Computed values

Within DFT (PBEsol), wurtzite InN [P63mc] is found to have a cell volume per atom of 15.5 Å³ per atom. In the lab, InN (P63mc) shows a volume of 15.39 Å³/atom (diffraction).

cubic strontium titanate [Pm-3m] was studied in revPBE, where its cell volume per atom equals 12.5 Å³ per atom. As measured, it has a volume of 11.85 Å³/atom (diffraction).

Ba2MoWO8 [I-4] was studied in PET-OMAD-S (machine-learned potential), where its cell volume per atom equals 16.5 Å³ per atom.

Within DFT (PBEsol), Nb3VO8 [Immm] (remark: doubtful) is found to have a cell volume per atom of 11.2 Å³ per atom.